1. Cu2CoGaSe4 (copper cobalt gallium selenide) (Fmm2), parallel (FM) spin order: HSE net magnetic moment μ 0.25 μB per atom
2. beta-BeO: HSE theoretical electronic band gap 9.18 eV [experiment: BeO (wurtzite, P63mc): band gap 10.6 eV]
3. BaTeSe2 (P4mm): HSEsol (remark: doubtful: the k-mesh, or the interpolation on it, may be too coarse) mean density of states in a window of roughly ±0.2 eV centred on EF 0.090 states/eV per atom
4. intermetallic Ti2AuAg (Pmm2): LDA theoretical electronic band gap 0.00 eV
5. MoW2Se4Te2 (P-6m2): LDA theoretical electronic band gap 0.75 eV
6. Ti2RuCoSb2 (titanium ruthenium cobalt antimonide) (R3m): r²SCAN average volume per atom 18.0 Å3/atom
7. Ca2Y2O4IBr (P4mm): SevenNet-0 (machine-learned potential) average volume per atom 20.8 Å3/atom
8. TiNb2TaC4 (titanium niobium tantalum carbide) (P2/m), at the lattice parameters of TiW2TaC4: r²SCAN mean density of states in a window of roughly ±0.2 eV centred on EF 0.309 states/eV per atom